DFT results

ScCo3B2 (P6/mmm) was studied in DFT-r2SCAN, where its volume equals 10 Å3/atom. When it is measured, the volume is 10.23 Å³/atom (diffraction).
defect chalcopyrite Ga₂CdSe₄ was studied in DFT-PBE, where its volume equals 27 Å3/atom. Measurements on it find a volume of 25.28 Å³/atom (diffraction).
orthorhombic TiCs₂S₄ (C222₁, No. 20) was studied in r2SCAN+rVV10, where its enthalpy of formation equals -1.4 eV/atom.
tetragonal InTlK₂Te₄ (I4̄, No. 82) was studied in DFT-HSE06, where its net magnetic moment μ equals 0.0 μB/atom.
Cs2RbGaCl6 (P-1) (no spin) was studied in r2SCAN+U, where its density equals 3.24 g/cc.
Within DFT-PBEsol, monoclinic CoCuCs₃O₅ (C2/m, No. 12) is found to have a density of 4.37 g/cc.
monoclinic MoLaBO₆ (P2₁, No. 4) was studied in DFT-HSE06, where its calculated band gap E_g equals 5.6 eV.
Within DFT-HSE06, TiI2F2 (I4/mmm) is found to have a calculated band gap E_g of 0.7 eV.
cubic Al₃Na₃Sb₄ (I4̄3d, No. 220) was studied in r2SCAN+rVV10, where its calculated band gap E_g equals 0.8 eV.
Within DFT-HSE06, hexagonal ordered Cs₀.₅Rb₀.₅VH₃ (P6̄m2, No. 187) is found to have a calculated band gap E_g of 3.6 eV.
Within DFT-r2SCAN, Lu10Mn12AlC18 (I-43m) is found to have a volume of 12 Å3/atom.
tetragonal BeCuAs (P4/nmm, No. 129) was studied in DFT-r2SCAN, where its volume equals 14 Å3/atom.
Within r2SCAN+U, orthorhombic VMnLiO₄ (Imma, No. 74) is found to have a volume of 11 Å3/atom. Experiment gives VMnLiO4 (Cmcm) a volume of 11.45 Å³/atom (297 K, diffraction).
Within DD-r2SCANH with spin-orbit coupling, rock salt SrTe is found to have a minimum direct energy gap less the fundamental gap with the dielectric-dependent hybrid DD-r²SCANH of 0.85 eV.
orthorhombic Mn₅Rb₂Te₆ (Imm2, No. 44) was studied in DFT-PBE, where its net magnetic moment μ equals 0.0 μB/atom.
Within DFT-r2SCAN, hexagonal BeHf₂P₂ (P6₃/mmc, No. 194) is found to have an incompressibility of 156 GPa.
Within r2SCAN+rVV10, Rb2NaAu3Bi2 (P2/m) is found to have an incompressibility of 23 GPa.
Within HSE06 under pressure (with r2SCAN+rVV10's cells and pressures), tetragonal ordered RbNa₀.₅Li₀.₅Te (P4̄m2, No. 115) is found to have a HSE06 minimum direct gap deformation potential dE_g^dir/d ln V of -3.64 eV.
Within r2SCAN+U, BaNiO2 (I-42d) is found to have a volume of 15 Å3/atom. Measurements on BaNiO2 (Cmcm) find a volume of 15.58 Å³/atom (diffraction).
orthorhombic CuLuSrTe₃ (Cmcm, No. 63) was studied in r2SCAN+rVV10, where its net magnetic moment μ equals 0.0 μB/atom.
Within HSEsol, monoclinic ordered Ba₀.₂Sr₀.₈O (C2/m, No. 12) is found to have an enthalpy of formation of -2.8 eV/atom.
Within r2SCAN+rVV10, rhombohedral Ca₅B₃C₃N₃ (R3m, No. 160) is found to have a volume of 15 Å3/atom.
cubic BiAuRa₂ (Fm3̄m, No. 225) was studied in HSE06 with spin-orbit coupling, where its SOC-included electronic gap at the HSE06 level equals 0.72 eV and its E_inv (HSE06, negative for inverted bands) equals 1.22 eV.
monoclinic Ni₄Na₃O₈ (C2/m, No. 12) was studied in r2SCAN+U (remark: the magnetic order is undecided), where its largest local moment equals 0.97 μ_B, its μ_0M equals 0.08 T and its energy by which FM order is favored over the best competing order equals -2 meV per magnetic atom.
La2CdThO6 (R-3m) was studied in DFT-HSE06, where its enthalpy of formation equals -3.1 eV/atom.
Zr2Mn3Fe (P63/mmc) was studied in DFT-r2SCAN, where its density equals 6.93 g/cc, its decomposition energy (negative if stable) equals 66 meV per atom, its cohesive energy equals 4.40 eV/atom and its total density of states (TDOS) at E_F equals 0.69 per eV per atom.
Within DFT-HSE06, TlYTe2 (P-3m1) is found to have a calculated minimum vertical gap between the valence and conduction bands of 2.02 eV.
Within r2SCANh, MgHfO3 (R-3) is found to have a net magnetic moment μ of 0.0 μB/atom.
tetragonal Ir₂UAs₂ (P4/nmm, No. 129) was studied in DFT-r2SCAN, where its enthalpy of formation equals -0.6 eV/atom.
hexagonal Nb₆TlTe₃S₅ (P6̄, No. 174) was studied in DFT-r2SCAN, where its volume equals 20 Å3/atom.
trigonal V₃Ba₂Cs₂F₁₂ (P3̄m1, No. 164) was studied in r2SCAN+U, where its largest local moment equals 2.23 μ_B, its μ_0M equals 0.00 T and its energy by which FM order is favored over the best competing order equals -75 meV per magnetic atom.
Within DFT-HSE06, cubic BiTlCs₂F₆ (Fm3̄m, No. 225) is found to have a calculated minimum vertical gap between the valence and conduction bands of 3.90 eV.